Calculated properties

hexagonal O7 P2 Si1 in P6₃/m, (0001) biaxial strain, ε = +2%
functional: WC
calculated minimum vertical band gap: 5.882 eV

monoclinic C₂₂H₁₄N₂ in P2₁/c, 3 GPa
functional: rVV10
calculated minimum vertical band gap: 1.905 eV

orthorhombic S3 Zr1 in Cmcm, +1% axial strain in the [001] direction
functional: EV93
calculated minimum vertical band gap: 1.357 eV
measured: unstrained S3 Zr1 (ZrSe3 type, P21/m): smallest direct gap = 2.57 eV (single crystal, E perpendicular to b, optical absorption)

tetragonal Ca1 O6 Pb2 Ti1 in P4mm
functional: GGA-PBEsol
calculated minimum vertical band gap: 1.862 eV

rhombohedral S in R3̄, (112̄0) biaxial strain, ε = -2.25%
functional: HSE06+D3
calculated minimum vertical band gap: 3.417 eV
median of the optical transition energies: 8.472 eV

trigonal Pt4 S4 Se6 Ti1 in P3m1
functional: GFN1-xTB (tight binding)
remark: doubtful: the gap is so narrow that the bands may be crossed or inverted
calculated minimum vertical band gap: 0.072 eV

cubic Bi1 Br6 Cs2 In1 in Fm3̄m, (001) biaxial strain, ε = +2%
functional: HSE
calculated minimum vertical band gap: 1.579 eV
reciprocal of the direction-averaged inverse hole effective mass: 0.135 m_e
elastic strain energy: 3.545 meV/atom
average in-plane stress (tensile positive): 0.627 GPa

monoclinic Ge1 Pd1 S3 in C2/m
functional: HSE
calculated minimum vertical band gap: 2.542 eV
median of the optical transition energies: 5.862 eV

Na2H4InO4Br in P4/nmm, on the lattice of Na2H4InO4Cl
functional: GGA-PBEsol
calculated minimum vertical band gap: 3.346 eV

Mo1 O6 W1, two-dimensional (2D) nanosheet
functional: PBE0@PBE
calculated minimum vertical band gap: 4.559 eV

rhombohedral In1 S2 Sb1 in R3m
functional: HSEsol
calculated minimum vertical band gap: 0.850 eV

monoclinic Cs3 F6 Rh1 in C2/m
functional: B3PW91
calculated minimum vertical band gap: 4.815 eV

triclinic Ge1 Hg2 P1 Sb3 Sn1 in P1, 4 GPa
functional: HSE
remark: doubtful
calculated minimum vertical band gap: 0.543 eV

rhombohedral Al3 As7 Ga3 In1 in R3m, (0001) biaxial strain, ε = -0.75%
functional: GGA-PBEsol
calculated minimum vertical band gap: 0.382 eV

Ag3SO4F in P-43m
functional: HSE
calculated minimum vertical band gap: 3.779 eV
reciprocal of the direction-averaged inverse hole effective mass: 1.263 m_e

orthorhombic Al1 As1 In1 P1 in Pmm2, +3% uniaxial deformation along [001], cell otherwise fixed
functional: HSE06@PBE
calculated minimum vertical band gap: 1.563 eV

monoclinic C₉H₆CrO₃ in P2₁/m
functional: DD-RSH-CAM
calculated minimum vertical band gap: 6.193 eV

monoclinic C₂H₁₀N₂OS₃W in P2₁/c
functional: HSE06+D3
calculated minimum vertical band gap: 3.566 eV

orthorhombic CH₄N₂Se in Pmc2₁, 3 GPa
functional: LDA
calculated minimum vertical band gap: 2.550 eV

C18H14O2Se2 in P-1
functional: HSE06+D3(BJ)
calculated minimum vertical band gap: 1.513 eV

Rb2SeCl4Br2 in I4/mmm
functional: RS-DDH
calculated minimum vertical band gap: 4.173 eV

orthorhombic C1 Se1 in Pnma
functional: PBEsol+D3(BJ)
calculated minimum vertical band gap: 2.818 eV

monoclinic Ga1 H6 Li3 in C2/m
functional: DD-r²SCANH
calculated minimum vertical band gap: 4.191 eV

Ba2Bi2O7 in C2/m, -3.6% biaxial strain in the (010) plane
functional: HSE
calculated minimum vertical band gap: 2.866 eV

trigonal Ca1 O6 Se1 Zr1 in P312, (112̄0) biaxial strain, ε = +1.6%
functional: HSE
calculated minimum vertical band gap: 4.049 eV
elastic strain energy: 3.381 meV/atom
average in-plane stress (tensile positive): 2.533 GPa

β-CuCNS in R3m
functional: mBEEF
calculated minimum vertical band gap: 2.860 eV
measured: CuCNS (rhombohedral beta-CuCNS, R3m): smallest direct gap = 3.84 eV (film, UV-vis absorption)

cubic Cs1 Cu2 H4 Rb1 in F4̄3m
functional: LDA
calculated minimum vertical band gap: 2.072 eV

C8H10N2 in P21/c, at 4 GPa
functional: evGW@r²SCAN
calculated minimum vertical band gap: 9.644 eV

C8H7BrO2Ru in P-1, at 4 GPa
functional: GW (G0W0@r²SCAN)
calculated minimum vertical band gap: 4.583 eV

orthorhombic Ca1 Pb2 Te3 in Immm, -0.5% axial strain in the [010] direction
functional: PBE0
calculated minimum vertical band gap: 2.510 eV

monoclinic O6 Si2 Ti1 in C2
functional: GW (G0W0@PBE)
calculated minimum vertical band gap: 7.351 eV

Cd3ZnS4 in R-3m, at 12 GPa
functional: GGA-PBEsol
remark: doubtful: the gap is so narrow that the bands may be crossed or inverted
calculated minimum vertical band gap: 0.047 eV